Calculated properties

Co2Ni2GeSi3 in Pm, -3% biaxial strain in the (001) plane
functional: PBE
lattice parameter a: 5.098 Å
unit-cell parameter b: 3.116 Å
cell length c: 6.023 Å
density: 6.804 g/cc
average nearest-neighbor distance ⟨dNN⟩: 2.269 Å
minimum first-shell distance around Ni: 2.242 Å

Ag3Li in Pm-3m
functional: LDA
frequency of the lowest Γ-point optical mode (negative values denote imaginary frequencies): 120.7 cm-1

trigonal NbLiO3, starting from the monoclinic Cc structure
functional: MACE-MPA-0 (machine-learned potential)
ΔE relative to R-3c: -33.90 meV/atom

Ti2CO6 in C222
functional: PET-OMAD-S (machine-learned potential)
atomic volume: 15 A^3/atom

Si2CO6 in C2, [010] axis strained uniaxially by -2.4%
functional: MACE-MPA-0 (machine-learned potential)
strain energy: 2.717 meV/atom
uniaxial stress σ (positive in tension): -3.336 GPa

Ca2AsCl in P3m1, (0001)-plane biaxial strain: +3%
functional: PBEsol
remark: without LO-TO splitting
highest phonon wavenumber at q = 0 (without LO–TO splitting): 243 cm-1

InBGe in P63/mmc
functional: r2SCAN+SOC
atomic volume: 19 A^3/atom

CrAuTe2 in P-3m1
functional: r2SCAN
remark: not the ground state
magnetic moment per atom: 0.8 μB/atom

high quartz (SiO2), (0001)-plane biaxial strain: -1.6%
functional: r2SCAN+rVV10
atomic volume: 13 A^3/atom
lab value: unstrained SiO2 (P6222): volume = 13.23 Å³/atom (diffraction)

ordered InP0.5Sb0.5 in P-4m2
functional: PBE+D3(BJ)
atomic volume: 30 A^3/atom

BC2N in P222_1
functional: PBE
direction-averaged hole mass mh (harmonic mean): 0.421 m0

trigonal Te
functional: PET-MAD-S 1.6 (machine-learned potential)
remark: without LO-TO splitting
highest phonon wavenumber at q = 0 (without LO–TO splitting): 138 cm-1
lab value: highest zone-centre phonon = 141 cm⁻¹ (Raman at room temperature)

layered alpha-AlLiO2, +2.4% biaxial (0001) strain at constant perpendicular cell length
functional: PBEsol
remark: without LO-TO splitting
highest phonon wavenumber at q = 0 (without LO–TO splitting): 684 cm-1

SnSi3C2Ge2 in Pm, at 5 GPa
functional: r2SCAN
N(E) within ~0.2 eV of EF: 0.195 states/eV per atom

alpha-Si3N4 in P31c
functional: HSE06@PBE
theoretical Eg (direct): 6.161 eV
lab value: optical gap = 5.6 eV (powder, diffuse reflectance edge)

HgZnMgTe3 in Imm2, (001)-plane biaxial strain: -1%
functional: r2SCAN
direction-averaged hole mass mh (harmonic mean): 0.245 m0
strain energy: 0.970 meV/atom
direction-averaged in-plane stress σip (positive for tension): -0.471 GPa